{"compound": "MoNbS3Se", "space_group": "P3m1", "system": "-2.4% biaxial strain in the (10-10) plane", "method": "rev-vdW-DF2", "cell volume per atom [Å³/atom]": 18.4}
{"compound": "InKTe2", "space_group": "I4/mcm", "system": "+4.5% biaxial strain in the (110) plane", "method": "PET-MAD-S 1.6 (machine-learned potential)", "cell volume per atom [Å³/atom]": 37.3, "experiment": "unstrained InKTe2 (I4/mcm): volume 33.53 Å³/atom (diffraction)"}
{"compound": "In2O", "space_group": "Pn-3m", "method": "PET-MAD-S 1.6 (machine-learned potential)", "cell volume per atom [Å³/atom]": 20.7}
{"compound": "WSiC2", "space_group": "P3m1", "system": "at 16 GPa", "method": "DFT (PBEsol)", "cell volume per atom [Å³/atom]": 10.8}